Task: estimate the HSEsol result for Cu7GaAl6O14 (copper gallium aluminum oxide) (R-3).
Answer: calculated band gap 3.46 eV

Task: estimate the HSE06 result for Ca2PCl (Fd-3m).
Answer: calculated band gap 2.39 eV

Task: estimate the HSE06 result for Ca3GeO (R-3m).
Answer: calculated band gap 1.23 eV
In experiments on Ca3GeO (Imma), the band gap is 0.8 eV (powder, diffuse reflectance).

Q: What does r2SCAN+rVV10 give for GaAl3Sb2As2 (P-4m2)?
A: The calculated band gap is 1.23 eV.

Q: What does r2SCAN+rVV10 give for Ba4LaS5 (barium lanthanum sulfide) (I4/m)?
A: The calculated band gap is 0.00 eV.

Task: estimate the HSE06 result for RbCu2TaTe2Se2 (Ama2).
Answer: calculated band gap 2.02 eV

Task: estimate the r2SCANh result for Y11Ga20VO48 (yttrium gallium vanadium oxide) (C2).
Answer: calculated band gap 3.43 eV

Q: What does DD-r2SCANH with spin-orbit coupling give for InAl2Sb3 (P-4m2)?
A: The calculated band gap is 1.36 eV.

Task: estimate the HSE06 result for AuHf2Ti9O24 (gold hafnium titanium oxide) (P2).
Answer: calculated band gap 2.20 eV

Task: estimate the r2SCANh result for Y11AuGa20O48 (yttrium gold gallium oxide) (C2).
Answer: calculated band gap 2.89 eV

Q: What does r2SCANh give for CuInZrS3 (copper indium zirconium sulfide) (Cmcm)?
A: The calculated band gap is 1.24 eV.

Task: estimate the DD-r2SCANH result for NaMgB13C (Ima2).
Answer: calculated band gap 2.77 eV

Task: estimate the r2SCAN result for TlAg6V5F36 (thallium silver vanadium fluoride) (C2/m).
Answer: calculated band gap 0.00 eV

Task: estimate the r2SCAN result for Sc6InHf2As3S9 (P-3m1).
Answer: calculated band gap 0.80 eV

Task: estimate the HSE06 result for Zn3Ga10Ge3P16 (P-43n).
Answer: calculated band gap 2.15 eV

Task: estimate the r2SCAN+rVV10 result for MoHg7SbP12 (P-3).
Answer: calculated band gap 0.00 eV

Task: estimate the r2SCAN result for Zr2SiAsSe2 (Pmmm).
Answer: calculated band gap 0.00 eV

Task: estimate the HSE06 result for Cu3VO4 (copper vanadium oxide) (C2/c).
Answer: calculated band gap 1.58 eV
In the lab, Cu3VO4 (I-42m) shows an optical gap of 1.17 eV (roughly, at an unstated temperature, by diffuse reflectance, on a powder).

Q: What does r2SCAN give for BeAl2O4 (R-3)?
A: The calculated band gap is 5.51 eV.
Experimentally, BeAl2O4 (Pnma) has a band gap of 9.0 eV (approximate value).

Task: estimate the r2SCAN+rVV10 result for RbKCuVTe4 (P2/c).
Answer: calculated band gap 0.44 eV

Task: estimate the DD-r2SCANH with spin-orbit coupling result for TiSn6O8 (titanium tin oxide) (I-4).
Answer: calculated band gap 3.15 eV

Q: What does an optimally tuned hybrid with spin-orbit coupling give for Ag2Hg2SiS5 (C2)?
A: The calculated band gap is 1.67 eV.

Task: estimate the HSE06 result for ordered In0.5Al0.5Se (C2/c).
Answer: calculated band gap 1.88 eV

Task: estimate the r2SCAN+rVV10 result for MgZn3Te4 (I-42m).
Answer: calculated band gap 2.01 eV
As measured, MgZn3Te4 (alloy, F-43m) has a band gap of 2.4 eV (UV-vis-NIR transmittance).

Task: estimate the G0W0 with spin-orbit coupling result for K2ZnSe2 (potassium zinc selenide) (Ibam).
Answer: calculated band gap 3.91 eV
Experiment gives K2ZnSe2 (Ibam) a band gap of 3.4 eV (powder, diffuse reflectance).

Task: estimate the HSE06 result for Sr2Sc2O5 (Ima2).
Answer: calculated band gap 4.75 eV

Task: estimate the HSE06 result for BiMg2ScO6 (bismuth magnesium scandium oxide) (R3).
Answer: calculated band gap 3.50 eV

Q: What does HSE06 give for LiNb2O4H (R-3m)?
A: The calculated band gap is 2.20 eV.

Task: estimate the HSE06 result for Mg8Si7PoF48 (R-3).
Answer: calculated band gap 7.62 eV

Task: estimate the DD-r2SCANH result for Be2Si2C3 (P42/nmc).
Answer: calculated band gap 1.95 eV

Task: estimate the r2SCAN+U result for MnFeSnSb2(PO4)6 (P1).
Answer: calculated band gap 1.80 eV

Task: estimate the r2SCAN result for K2W2O7 (potassium tungsten oxide) (P21/c).
Answer: calculated band gap 2.87 eV